Within PBEsol, hexagonal ordered Hf0.75Ti0.25P (space group P-6m2) (P-6m2 ordering, 0% unlike pairs) is found to have a ΔE_f of -1.3 eV/atom.
Within PBEsol, monoclinic Pd4Ag3Sn2 (space group C2/m) is found to have a mean atomic volume of 16 A^3/atom.
rhombohedral In2B3AsSb4 (space group R3m) was studied in r2SCAN, where its mean atomic volume equals 23 A^3/atom.
Within HSEsol+SOC, Lu5Ru4In (space group P4/mmm) is found to have a mean atomic volume of 19 A^3/atom.
tetragonal Ag2CuAl2 (space group I4/mmm) was studied in r2SCAN, where its mean density of states in a window of roughly ±0.2 eV centred on E_F equals 0.270 states/eV per atom.
Within HSE06, cubic HfPdNiAl (space group F-43m) (cell parameters taken from HfPdAuAl) is found to have a magnetization M of 0.1 Bohr magnetons per atom.
A 2D slab of ReMoTe4 was studied in PBEsol, where its mean density of states in a window of roughly ±0.2 eV centred on E_F equals 0.395 states/eV per atom.
Hf4CoP (space group P4/mcc) (-0.75% uniaxial strain along [001]) was studied in optB88-vdW, where its theoretical VBM–CBM gap equals 0.0 eV.
In experiments on CN6O (Pnma), the volume is 13.58 Å³/atom (150 K, diffraction). orthorhombic CN6O (space group Pnma) was studied in rev-vdW-DF2, where its mean atomic volume equals 13 A^3/atom.
Within CHGNet 0.3.0 (machine-learned potential), orthorhombic GdY3Cu2O8 (space group Amm2) (ε = +2% along [010], all other strain components zero) is found to have a ΔE vs. the undeformed cell of 4.255 meV/atom and a σ_uniaxial (tensile > 0) of 5.281 GPa.
Within rVV10, trigonal NbSnS3Se (space group P3m1) is found to have a bulk elastic modulus of 41 GPa.
Within PBEsol, rhombohedral MoCo3Si4 (space group R3) ((10-10) plane strained biaxially by +3%) is found to have a ΔE vs. the undeformed cell of 22.70 meV/atom and a mean biaxial stress (tension positive) of 9.839 GPa.